Simulation summary

| Crystal | Symmetry | System | Functional | Remark | Result | experiment |
|---|---|---|---|---|---|---|
| Ti5Ga2 | P21/m | - | DFT (PBEsol) | - | modulus of rigidity 67 GPa; Young's modulus of elasticity 170 GPa | - |
| Ca₂Rh₃Ir₃B₄ | P2/m | (101)-oriented surface | r2SCAN meta-GGA | - | E_surf 2.14 J/m2 | - |
| Zn₄PS₂Br | I4̄ | - | HSE06 hybrid DFT | - | formation energy from the elements -0.76 eV per atom | - |
| orthorhombic potassium cyanide | Pmmn | (010)-oriented surface | r2SCAN meta-GGA | - | ionisation energy 6.54 eV | - |
| Ti₂Co₂SnTe | I4̄2d | (110)-oriented surface, spin-unpolarized | r2SCAN meta-GGA | - | ionisation energy 4.29 eV | - |
| SrLa₃Cr₂Ru₂O₁₂ | Pmc2₁ | (411)-oriented surface | r2SCAN meta-GGA | - | E_surf 1.45 J/m2 | - |
| Li₃ThSnAs₃ | R3̄m | - | r²SCAN+rVV10 | - | modulus of rigidity 37 GPa; Young's modulus of elasticity 88 GPa | - |
| Zn2Al | P4/mmm | - | r2SCAN meta-GGA | - | density 5.86 g/cc; energy relative to the most stable decomposition products 24 meV/atom; energy of cohesion 2.15 eV per atom; DOS at the Fermi level 0.31 per eV per atom | - |
| TiSi (titanium monosilicide) | P2₁3 | - | r2SCAN meta-GGA | - | atomic volume 15.2 Å3/atom | - |
| Zn₆Ni₂₃FeO₃₀ | Cm | - | r²SCAN+U | - | largest local moment 3.44 μ_B; magnetization 0.04 T; FM stabilisation energy against the most favourable competing order -79 meV per magnetic atom | - |
| Pa₂GeO₆ | P1̄ | - | r²SCAN+rVV10 | - | modulus of rigidity 54 GPa; Young's modulus of elasticity 142 GPa | - |
| CuMg₇Hg₂₃BS₃₂ | Cm | - | HSEsol | - | net spin moment 0.00 Bohr magnetons per atom | - |
| PtRhSe₂IF | P1̄ | - | rev-vdW-DF2 | - | net spin moment 0.00 Bohr magnetons per atom | - |
| Ti₄AlSb₂ | I4/mcm | - | r2SCAN meta-GGA | - | atomic volume 19.5 Å3/atom | - |
| Hf₉ZrInGa₃C₆Sb | P3m1 | - | r2SCAN meta-GGA | - | formation energy from the elements -0.85 eV per atom | - |
| SrRu2As2 | I4/mmm | - | HSE06 hybrid DFT | - | formation energy from the elements -0.81 eV per atom | - |
| CdCoS₂ | R3̄m | - | r²SCAN+rVV10 | - | atomic volume 17.4 Å3/atom | - |
| MnCu₅Sn₂ | Amm2 | - | r2SCAN meta-GGA | - | largest local moment 3.83 μ_B; magnetization 0.00 T; abs((N_↑ − N_↓)/(N_↑ + N_↓)) at EF 0.00 %; FM stabilisation energy against the most favourable competing order -30 meV per magnetic atom | - |
| Mn₂FeVN₄ | P4/mmm | neutral N vacancy | r2SCAN meta-GGA | - | net moment change per monovacancy (ΔM_vac) -0.69 μ_B | - |
| Sr₇Pb₂V₂N₆ | C2/m | - | HSE06 hybrid DFT | - | calculated band gap 0.00 eV | - |
| BaSrAlTaO₆ | F4̄3m | - | r2SCAN meta-GGA | - | bulk modulus B 183 GPa | - |
| GdTiTaO₆ (gadolinium titanium tantalate) | Pna2₁ | pair: Ta Ti | a learned potential, in random cells that it relaxed and DFT didn't | - | MLIP ordering energy (MLIP-relaxed cells, no DFT relaxation) 7 meV/atom | - |
| TlBO2 | R-3 | - | r2SCAN meta-GGA | - | atomic volume 17.0 Å3/atom | TlBO2 (P41): volume 15.91 Å³/atom (diffraction) |
| La₄AcNi₂Pd₂In | P2/m | - | r2SCAN meta-GGA | with most of the surface rearranged | surface energy weighted by Wulff facet area fractions 0.82 J/m2; percentage area of the main crystallographic form in the equilibrium habit 36 %; particle flatness (Wulff model) 1.12; degree of elongation of the equilibrium particle shape 1.05; sphericity Ψ of the equilibrium particle shape 0.93; nanoparticle formation energy (size 5 nm) -0.368 eV per atom | - |
| NiRhAl₂ | Fm3̄m | - | DFT (PBEsol) | - | calculated band gap 0.00 eV | - |
| Cu₃Zr₂N₂S₃ | R3m | element: Cu, temperature: 600, vacancies: 4 | PET-MAD corrected by r²SCAN, by classical dynamics | from a line fitted to a curved Arrhenius plot | Ea for Cu diffusion (4% Cu-site vacancies, DFT-corrected MLIP-MD) 0.46 eV | - |
| NaNi₁₂Zn₂In₂₅ | P2 | - | r2SCAN meta-GGA | - | density 8.12 g/cc; energy relative to the most stable decomposition products 54 meV/atom; energy of cohesion 3.14 eV per atom; DOS at the Fermi level 0.37 per eV per atom | - |
| Cu5Hg2BeGe2Te10 | I-42m | no spin | r2SCAN meta-GGA | - | atomic volume 27.7 Å3/atom | - |
| LuScAl | P4mm | - | r2SCAN meta-GGA | - | density 6.04 g/cc; energy relative to the most stable decomposition products 57 meV/atom; energy of cohesion 4.28 eV per atom; DOS at the Fermi level 0.49 per eV per atom | - |
| AcThO₂N | P3̄m1 | - | r²SCAN+rVV10 | - | formation energy from the elements -3.11 eV per atom | - |
| Ca₄TiN₄ | P4̄3m | - | HSEsol | - | atomic volume 14.5 Å3/atom | Ca4TiN4 (P-1): volume 15.77 Å³/atom (diffraction) |
| SnAs₂O₆ | P3̄1m | - | r2SCAN meta-GGA | - | modulus of rigidity 58 GPa; Young's modulus of elasticity 150 GPa | - |